We ran LDA on hcp Cu (space group P63/mmc) and found that its volume is 11.1 Å³ per atom. In the lab, Cu (Fm-3m) shows a volume of 11.81 Å³/atom (diffraction).
When TaAlO₄ (space group Cmc2₁) is calculated with SevenNet-0 (machine-learned potential), the energy of formation is -2.75 eV per atom.
We ran PET-MAD-S 1.6 (machine-learned potential) on Ga₂NP (space group P3m1) ([0001] axis strained uniaxially by -1.2%) (remark: without LO-TO splitting) and found that its top optical phonon is 587 cm⁻¹.
We ran PET-OMat-S (machine-learned potential) on Si (space group Ia-3) and found that its volume is 18.4 Å³ per atom. In experiments on Si (Ia-3), the volume is 18.26 Å³/atom (diffraction).
When NaCuO (space group P4/mmm) is calculated with PBE, the lattice constant a is 3.469 Å, the lattice constant c is 3.660 Å, the density is 3.866 g/cm³ and the mean distance to the nearest neighbour is 2.038 Å.
We ran PBE on SnNa₄S₄ (space group P4̄2₁c) ([110] axis strained uniaxially by -2%) and found that its volume is 24.2 Å³ per atom.
When Bi₂Te₃ (space group R3̄m) is calculated with PBE+D3(BJ) (remark: doubtful: the gap is so narrow that the bands may be inverted), the hole mass (harmonic mean over directions) is 0.064 m_e. In the lab, it shows a hole mass of 0.21 m_e (300 K).
When NbYO₄ (space group P4̄m2) (at p = 12 GPa) is calculated with PBEsol, the lattice constant a is 3.501 Å, the lattice constant c is 5.199 Å, the density is 6.404 g/cm³, the mean distance to the nearest neighbour is 2.080 Å, the shortest distance from O to its first shell of neighbours is 2.011 Å and the longest distance from O to its first shell of neighbours is 2.502 Å. When NbYO4 (C2/c) at ambient pressure is measured, the density is 5.52 g/cm³.
When 4H-Ag (space group P63/mmc) (+0.75% uniaxial strain along [1-100]) is calculated with PBEsol, the lattice constant a is 2.886 Å, the lattice constant c is 9.318 Å, the density is 10.72 g/cm³, the mean distance to the nearest neighbour is 2.859 Å, the shortest distance from Ag to its first shell of neighbours is 2.859 Å and the longest distance from Ag to its first shell of neighbours is 2.886 Å. Measurements on unstrained Ag (Fm-3m) find a density of 10.5 g/cm³ (bulk). Measurements on unstrained Ag (P63/mmc) find a = 2.886, c = 10 Å (diffraction).
When Ga₃In₄P₂As₅ (space group R3m) ((0001)-plane biaxial strain: -2.4%) is calculated with PBE, the strain normal to the (0001) plane is 1.258 %.
We ran optB88-vdW on YBCO (YBa2Cu3O7) (+3% uniaxial strain along [100]) and found that its density of states within about 0.4 eV of the Fermi level is 0.310 states/eV per atom.
We ran PBE on Nb₄TaZrN₆ (space group P3m1) and found that its lattice constant a is 3.150 Å, its lattice constant c is 15.35 Å, its density is 9.162 g/cm³, its mean distance to the nearest neighbour is 2.211 Å, its shortest distance from Zr to its first shell of neighbours is 2.265 Å and its longest distance from Zr to its first shell of neighbours is 2.291 Å.